Computed values

According to PET-OMAD-S (machine-learned potential), rubidium scandium telluride (RbScTe$_2$) in P6$_3$/mmc, hexagonal has a cell volume per atom of 32.8 Å³ per atom.
According to r2SCAN+rVV10, CuBO$_2$ in C2/c, monoclinic has a cell volume per atom of 10.5 Å³ per atom.
According to rVV10, HfSn2S6 in R-3 has a cell volume per atom of 23.6 Å³ per atom.
At the optB88-vdW level, intermetallic Rh$_3$IrAl$_4$ in P4/mmm, tetragonal shows a cell volume per atom of 13.8 Å³ per atom.
At the PBEsol+D3 level, ZnIn2S2Se2 in P1 shows a cell volume per atom of 23.9 Å³ per atom.
According to r2SCAN+rVV10, I-Cu2WS4 in I-42m has a cell volume per atom of 21.0 Å³ per atom.
According to HSE06 hybrid DFT, Cd$_3$Te$_2$Cl$_2$ in I2$_1$3, cubic has a cell volume per atom of 30.9 Å³ per atom.
According to DFT-LDA, SiGe in P-6m2 (at 3 GPa) has a cell volume per atom of 20.2 Å³ per atom.
At the BLYP level, zinc vanadium nitride (ZnVN$_2$) in R$\bar{3}$m, rhombohedral shows a cell volume per atom of 9.9 Å³ per atom.
At the HSEsol level, intermetallic Ti$_4$MgCd in Cmmm, orthorhombic shows a cell volume per atom of 17.8 Å³ per atom.
According to r2SCAN meta-GGA, Ge$_5$Se$_4$Te in Immm, orthorhombic has a cell volume per atom of 23.1 Å³ per atom.
According to SevenNet-0 (machine-learned potential), zirconium vanadium nitride (Zr$_2$VN$_3$) in Amm2, orthorhombic has a cell volume per atom of 11.4 Å³ per atom.
According to r2SCAN meta-GGA, intermetallic ScZrRuCo in P4mm, tetragonal has a cell volume per atom of 16.2 Å³ per atom.
According to GGA-PBEsol, Cs$_2$HSeI in P2$_1$/m, monoclinic has a cell volume per atom of 41.6 Å³ per atom.
According to GGA-PBEsol, strontium hafnium zirconium oxide (Sr$_2$HfZrO$_6$) in I4/m, tetragonal has a cell volume per atom of 13.6 Å³ per atom.
At the GGA-PBEsol level, scheelite-type barium tungstate (at a pressure of 3 GPa) shows a cell volume per atom of 15.7 Å³ per atom.
At the PET-OMat-S+D3(BJ) (machine-learned potential) level, cesium potassium indium iodide (Cs$_2$KInI$_4$) in P2/m, monoclinic shows a cell volume per atom of 49.1 Å³ per atom.
In experiments on SiO2 (P3221), the volume is 12.57 Å³/atom (diffraction). At the GGA-PBEsol level, SiO2 in P21 shows a cell volume per atom of 15.3 Å³ per atom.
At the r2SCAN meta-GGA level, CsRbKAt3 in C2/m shows a cell volume per atom of 54.9 Å³ per atom.
At the r2SCAN meta-GGA level, barium lead oxide (Ba$_4$PbO$_5$) in I4, tetragonal (+3% (001) biaxial strain) shows a cell volume per atom of 21.4 Å³ per atom.
At the GGA-PBEsol level, strontium tantalum oxide (Sr$_4$Ta$_2$O$_9$) in P6$_3$/m, hexagonal shows a cell volume per atom of 15.5 Å³ per atom.
At the SG4 level, AlGa$_5$N$_2$P$_4$ in P3m1, trigonal (+1.6% (11$\bar{2}$0) biaxial strain) shows a cell volume per atom of 17.3 Å³ per atom.
According to SevenNet-0 (machine-learned potential), La$_5$Si$_2$O$_{12}$ in C2/m, monoclinic has a cell volume per atom of 14.5 Å³ per atom.
According to DFT-LDA, intermetallic LaPd$_2$Al in R$\bar{3}$m, rhombohedral has a cell volume per atom of 19.7 Å³ per atom.
According to mBEEF, iron platinum silicide (FePtSi$_2$) in P4/mmm, tetragonal has a cell volume per atom of 12.3 Å³ per atom.
According to r2SCAN meta-GGA, cesium zinc antimonide (Cs$_4$ZnSb$_2$) in R$\bar{3}$m, rhombohedral has a cell volume per atom of 53.4 Å³ per atom.
According to GGA-PBEsol, sodium bismuth telluride (NaBiTe$_2$) in R3m, rhombohedral has a cell volume per atom of 32.7 Å³ per atom.
According to r2SCAN+SOC, hafnium zinc nitride (Hf$_2$ZnN) in P6$_3$/mmc, hexagonal (at a pressure of 3 GPa) has a cell volume per atom of 15.2 Å³ per atom.
Experiment gives unstrained Ca2CuO3 (Immm) a volume of 12.56 Å³/atom (diffraction). At the HSE06 hybrid DFT level, Ca$_2$CuO$_3$ (dicalcium cuprate) in Immm, orthorhombic (ε_[001] = +1%, uniaxial) shows a cell volume per atom of 12.5 Å³ per atom.
According to GGA-PBEsol, Rb$_2$TeBr$_4$I$_2$ in C2/m, monoclinic has a cell volume per atom of 37.3 Å³ per atom.
Experimentally, In2O3 (R-3c) has a volume of 12.61 Å³/atom (diffraction). At the r2SCAN meta-GGA level, In$_2$O$_3$ (indium oxide) in C2/m, monoclinic shows a cell volume per atom of 12.2 Å³ per atom.
Experiment gives Al (Fm-3m) a volume of 16.60 Å³/atom (diffraction). According to CHGNet 0.3.0 (machine-learned potential), hcp Al in P63/mmc has a cell volume per atom of 16.6 Å³ per atom.